Formula & Space group & System & Functional & Remark & Result & experiment \\
\hline
V2MoRh & Fm-3m & - & r2SCAN+SOC & - & mean density of states in a window of roughly ±0.2 eV centred on EF 1.232 states/eV per atom & - \\
ordered CaCuSb0.25As0.75 & I4mm & - & OFR2 & - & mean density of states in a window of roughly ±0.4 eV centred on EF 0.107 states/eV per atom & - \\
ordered Mg0.5Zn0.5Zr & P4/mmm & - & PET-MAD-S 1.6 (machine-learned potential) & - & Voigt–Reuss–Hill shear modulus 27.20 GPa; E_Hill 72.61 GPa; second-order elastic constant C11 96.47 GPa; second-order elastic constant C12 53.48 GPa; second-order elastic constant C13 66.50 GPa; second-order elastic constant C33 94.62 GPa & - \\
PtSn2Se6 & R-3 & - & HSE06+D3(BJ) & - & calculated Eg 0.96 eV & - \\
SrLaAg2Ge2 & P-3m1 & - & HSE06 & doubtful: it relaxed to a cell whose proportions differ from the given one's by over 8% & enthalpy of formation -0.58 eV per atom & - \\
CuAlSnSe4 & I-4 & under biaxial strain of +2% in the (001) plane, other dimensions fixed & HSE06 & - & calculated minimum direct energy gap 1.820 eV; strain energy 4.208 meV/atom; ⟨σ∥⟩ (tension positive) 1.273 GPa & - \\
Sr2CaO3 & P-3m1 & +1% (0001) biaxial strain & M06 & - & calculated minimum direct energy gap 5.795 eV & - \\
AlBNP & Pmc21 & - & r2SCAN & - & enthalpy of formation -0.68 eV per atom & - \\
Cd2ZnS2Te & P3m1 & - & r2SCAN+D3(BJ) & doubtful: the gap is so narrow that the bands may be crossed or inverted & calculated minimum direct energy gap 0.093 eV & - \\
MgCrTeO6 & P312 & - & SevenNet-l3i5 (machine-learned potential) & - & lowest optical phonon frequency at Γ (imaginary shown as negative) 93.60 cm^-1 & - \\
HfPtRhIn & F-43m & - & HSE06 & - & lowest optical phonon frequency at Γ (imaginary shown as negative) 76.12 cm^-1 & - \\
MgZr3 & I4/mmm & -0.75% (001) biaxial strain & r2SCAN & - & a 4.405 Å; c 9.199 Å; theoretical density 5.545 g/cm³; mean NN distance 3.115 Å; minimum first-shell distance around Mg 3.115 Å; longest center-to-vertex distance in the Mg coordination polyhedron 3.184 Å & - \\
Ta4Nb4Ni3Pd & I4mm & - & r2SCAN & - & bulk modulus 202 GPa & - \\
Ba2Zn2AsSbF2 & P4mm & -1.5% strain applied along the [100] axis & PBEsol & without LO-TO splitting & maximum zone-center phonon frequency (no LO-TO splitting) 256 cm^-1 & - \\
Li2In2STe3 & C2 & - & r2SCAN & - & a 13.64 Å; unit-cell parameter b 6.369 Å; c 6.233 Å; theoretical density 4.495 g/cm³; mean NN distance 2.586 Å; lattice angle β of the conventional cell 116.0 degrees & - \\
Mn2CoZn & P4mm & - & PET-OMat-S (machine-learned potential) & - & Voigt–Reuss–Hill shear modulus 66.78 GPa; E_Hill 161.8 GPa; second-order elastic constant C11 145.1 GPa; second-order elastic constant C12 72.84 GPa; second-order elastic constant C13 74.43 GPa; second-order elastic constant C33 113.6 GPa & - \\
Au2TiAl & Fm-3m & - & PBEsol+SOC & - & mean density of states in a window of roughly ±0.2 eV centred on EF 0.575 states/eV per atom & - \\
Ti3Zn2In & P4/mmm & - & vdW-DF3-opt2 & - & volume 16.2 Å^3/atom & - \\
SrIr2As2 & I4/mmm & - & vdW-DF3-opt2 & - & calculated Eg 0.00 eV & - \\
ordered AgGa1.5Al1.5 & R32 & - & HSE06 & - & volume 17.4 Å^3/atom & - \\
Ca2IrInN & P4/mmm & - & PET-OMat-S (machine-learned potential) & - & Voigt–Reuss–Hill shear modulus 33.46 GPa; E_Hill 87.17 GPa; second-order elastic constant C11 107.8 GPa; second-order elastic constant C12 9.30 GPa; second-order elastic constant C13 54.64 GPa; second-order elastic constant C33 345.1 GPa & - \\
ordered Sr2Si0.5Ge0.5O4 & F222 & [100], [001] shear strain component = +1.5% & r2SCAN & without LO-TO splitting & maximum zone-center phonon frequency (no LO-TO splitting) 884 cm^-1 & - \\
ordered ZnGaSnSb2.5As0.5 & C2 & - & GAM & - & enthalpy of formation -0.05 eV per atom & - \\
WNb & P42/mmc & - & r2SCAN & - & theoretical density 13.41 g/cm³; mean NN distance 2.641 Å; a 5.138 Å; c 5.192 Å; mean distance d_avg of the 14 nearest atoms from the Nb site 2.999 Å & - \\
TaNbCuAl3 & R3m & +1% strain applied along the [1-100] axis & PET-MAD-S 1.6 (machine-learned potential) & - & strain energy 1.250 meV/atom; uniaxial stress (+ tensile, − compressive) 2.630 GPa & - \\
RbCsZnO2 & I4mm & - & HSE06 & - & enthalpy of formation -1.23 eV per atom & - \\
Au3In & Pmmn & -3% uniaxial strain along [001] & r2SCAN & - & volume 18.3 Å^3/atom & unstrained Au3In (Pmmn): volume 17.98 Å³/atom (diffraction) \\
fluorite-type strontium chloride & Fm-3m & under biaxial strain of +2.4% in the (111) plane, other dimensions fixed & r2SCAN & - & calculated Eg 5.76 eV & unstrained SrCl2 (Fm-3m): band gap 7.5 eV (Cl K and L2) \\
VTaSi & P4/nmm & - & r2SCAN & - & ρ0λ along c 21.55 10⁻¹⁶ Ω m² & - \\
Li5H4F & C2/m & - & LDA & doubtful: it includes the strain energy of another functional's geometry & enthalpy of formation -1.14 eV per atom & - \\
AsScSeTe2 & R-3m & - & optB88-vdW & - & calculated minimum direct energy gap 0.419 eV & - \\
NaMgBN2 & I-4m2 & - & SevenNet-0 (machine-learned potential) & - & Voigt–Reuss–Hill shear modulus 11.14 GPa; E_Hill 31.81 GPa; second-order elastic constant C11 78.92 GPa; second-order elastic constant C12 75.55 GPa; second-order elastic constant C13 57.77 GPa; second-order elastic constant C33 120.1 GPa & - \\